First-principles data

monoclinic InMgCuTe$_{3}$ (Cm, monoclinic) (wavelength: 589) was studied in HSE06 with independent particles, at long wavelengths, where its zero-frequency refractive index n(0) from HSE06 bands in the IPA equals 2.68 and its long-wavelength birefringence in the independent-particle approximation with HSE06 bands equals 0.062.
Within HSE06 with independent particles, at long wavelengths, cubic ordered ZnTe$_{0.875}$S$_{0.125}$ (F$\bar{4}$3m, cubic) (wavelength: 589) is found to have a zero-frequency refractive index n(0) from HSE06 bands in the IPA of 2.61 and a long-wavelength birefringence in the independent-particle approximation with HSE06 bands of 0.000.
orthorhombic PbSrGeO$_{4}$ (P2$_{1}$2$_{1}$2$_{1}$, orthorhombic) (wavelength: 589) was studied in HSE06 with independent particles, at long wavelengths, where its zero-frequency refractive index n(0) from HSE06 bands in the IPA equals 1.92 and its long-wavelength birefringence in the independent-particle approximation with HSE06 bands equals 0.008.
Within HSE06 with independent particles, at long wavelengths, monoclinic In$_{2}$MgCu$_{2}$S$_{5}$ (C2, monoclinic) (wavelength: 248) is found to have a zero-frequency refractive index n(0) from HSE06 bands in the IPA of 2.37 and a long-wavelength birefringence in the independent-particle approximation with HSE06 bands of 0.018.
orthorhombic Bi$_{2}$SeS$_{2}$ (Pnma, orthorhombic) (wavelength: 589) was studied in HSE06 with independent particles, at long wavelengths, where its zero-frequency refractive index n(0) from HSE06 bands in the IPA equals 3.21 and its long-wavelength birefringence in the independent-particle approximation with HSE06 bands equals 0.397.
tetragonal Ga$_{2}$GeTe (P$\bar{4}$m2, tetragonal) (wavelength: 248) was studied in HSE06 with independent particles, at long wavelengths, where its zero-frequency refractive index n(0) from HSE06 bands in the IPA equals 3.39 and its long-wavelength birefringence in the independent-particle approximation with HSE06 bands equals 0.009.
CaO3 (Aea2) (wavelength: 589) was studied in HSE06 with independent particles, at long wavelengths, where its zero-frequency refractive index n(0) from HSE06 bands in the IPA equals 1.66 and its long-wavelength birefringence in the independent-particle approximation with HSE06 bands equals 0.051.
monoclinic SnHgAg$_{2}$Se$_{2}$S$_{2}$ (C2, monoclinic) (wavelength: 248) was studied in HSE06 with independent particles, at long wavelengths, where its zero-frequency refractive index n(0) from HSE06 bands in the IPA equals 2.64 and its long-wavelength birefringence in the independent-particle approximation with HSE06 bands equals 0.025.
Within HSE06 with independent particles, at long wavelengths, BiMoSbO6 (C2) (wavelength: 248) is found to have a zero-frequency refractive index n(0) from HSE06 bands in the IPA of 2.19 and a long-wavelength birefringence in the independent-particle approximation with HSE06 bands of 0.091.
monoclinic Ga$_{2}$SrAs$_{2}$ (P2/m, monoclinic) (wavelength: 589) was studied in HSE06 with independent particles, at long wavelengths, where its zero-frequency refractive index n(0) from HSE06 bands in the IPA equals 3.254 and its long-wavelength birefringence in the independent-particle approximation with HSE06 bands equals 0.044.
rhombohedral Rh$_{2}$O$_{3}$ (R$\bar{3}$c, rhombohedral) (wavelength: 320) was studied in HSE06 with independent particles, at long wavelengths, where its zero-frequency refractive index n(0) from HSE06 bands in the IPA equals 2.80 and its long-wavelength birefringence in the independent-particle approximation with HSE06 bands equals 0.083.
Within HSE06 with independent particles, at long wavelengths, monoclinic TaCsSBr$_{4}$ (C2, monoclinic) (wavelength: 589) is found to have a zero-frequency refractive index n(0) from HSE06 bands in the IPA of 1.97 and a long-wavelength birefringence in the independent-particle approximation with HSE06 bands of 0.072.
Within HSE06 with independent particles, at long wavelengths, gamma-Sr$_{2}$GeSe$_{4}$ (wavelength: 589) is found to have a zero-frequency refractive index n(0) from HSE06 bands in the IPA of 2.32 and a long-wavelength birefringence in the independent-particle approximation with HSE06 bands of 0.063.
MgCr2Se4 (C2/m) (wavelength: 193) was studied in HSE06 with independent particles, at long wavelengths, where its zero-frequency refractive index n(0) from HSE06 bands in the IPA equals 2.90 and its long-wavelength birefringence in the independent-particle approximation with HSE06 bands equals 0.159.
orthorhombic GaLaO$_{3}$ (wavelength: 589) was studied in HSE06 with independent particles, at long wavelengths, where its zero-frequency refractive index n(0) from HSE06 bands in the IPA equals 2.02 and its long-wavelength birefringence in the independent-particle approximation with HSE06 bands equals 0.024.
Within HSE06 with independent particles, at long wavelengths, rutile MnF$_{2}$ (P4$_{2}$/mnm, tetragonal) (wavelength: 193) is found to have a zero-frequency refractive index n(0) from HSE06 bands in the IPA of 1.48 and a long-wavelength birefringence in the independent-particle approximation with HSE06 bands of 0.020. Experimentally, it has a refractive index of 1.476 (rutile, single crystal) and a size of the birefringence of 0.029 (at 632 nm).
MgHfO3 (R-3) (wavelength: 589) was studied in HSE06 with independent particles, at long wavelengths, where its zero-frequency refractive index n(0) from HSE06 bands in the IPA equals 1.87 and its long-wavelength birefringence in the independent-particle approximation with HSE06 bands equals 0.073.
orthorhombic TiBi$_{2}$O$_{5}$ (Cmc2$_{1}$, orthorhombic) (wavelength: 589) was studied in HSE06 with independent particles, at long wavelengths, where its zero-frequency refractive index n(0) from HSE06 bands in the IPA equals 2.15 and its long-wavelength birefringence in the independent-particle approximation with HSE06 bands equals 0.014.